TaTiCN [R3m]
functional: HSE06
volume: 10 Å³ per atom

LaNaOTe [P4/nmm], in the unit cell of LaNaOSe
functional: PBEsol
remark: without LO-TO splitting
highest zone-center phonon: 454 cm⁻¹

InAlP2 [P3m1], under uniaxial strain of -2.25% in the [0001] direction
functional: HSE06
calculated smallest direct gap: 2.354 eV
experimental value: In0.5Al0.5P (zincblende random alloy, F-43m): smallest direct gap 2.6 eV (film, low-temperature optical absorption)

K3Cd2Cl7 [I4/mmm]
functional: HSE06
density: 2.765 g/cm³
mean distance to the nearest neighbour: 2.760 Å
lattice constant a: 5.237 Å
lattice constant c: 25.85 Å
mean distance from the K site to its first shell of neighbours: 3.567 Å

AgCuAl2 [R3m]
functional: HSE06
lowest optical phonon at the zone centre (negative if imaginary): 64.97 cm⁻¹

Rb2FeRuO6 [R3m]
functional: LDA+U
magnetic moment: 0.3 μB per atom

tetragonal YC2, (001) biaxial strain, ε = +2%
functional: PET-OMat-S (machine-learned potential)
energy relative to the unstrained cell: 8.022 meV/atom
mean in-plane stress, positive in tension: 4.425 GPa

Zn4AsPN6 [Cm], +1% biaxial strain in the (010) plane
functional: HSE06
calculated band gap: 3.4 eV

ZrHfAg [P4/nmm]
functional: PBEsol
volume: 20 Å³ per atom

HgAlSF [P3m1]
functional: PET-MAD-S 1.6+D3(BJ) (machine-learned potential)
shear modulus (Hill average): 7.73 GPa
Young's modulus (Hill average): 20.51 GPa
elastic constant C11: 64.44 GPa
elastic constant C12: 19.70 GPa
elastic constant C13: 4.63 GPa
elastic constant C33: 21.59 GPa

V2Pd5Pt [I4/mmm]
functional: HSE06
remark: not the ground state
calculated band gap: 0.0 eV

CaRhSi3 [I4mm], in the unit cell of CaRhGe3
functional: r2SCAN
resistivity from phonons at 300 K (in the basal plane): 55.99 μΩ cm
resistivity from phonons at 300 K (along c): 44.92 μΩ cm
electron-phonon coupling constant λ: 0.927
electrons' mean free path at 300 K: 3.708 nm

La2Al2Se3S [Cm]
functional: BEEF-vdW
volume: 25 Å³ per atom

Be2Zn3Se4Te [R3m], -1% biaxial strain in the (11-20) plane
functional: SevenNet-0+D3(BJ) (machine-learned potential)
lowest optical phonon at the zone centre (negative if imaginary): 35.62 cm⁻¹

MgZn3Ge4As8 [P1]
functional: PBEsol
elastic Debye temperature: 305.6 K

Co3Rh [Pm-3m], in the unit cell of Ir3Rh
functional: PBEsol
density of states within about 0.2 eV of the Fermi level: 1.414 states/eV per atom
mean Fermi velocity: 2.843 10⁵ m/s
spin polarisation near the Fermi level: -67.40 %
largest spin moment on one atom: 2.003 μB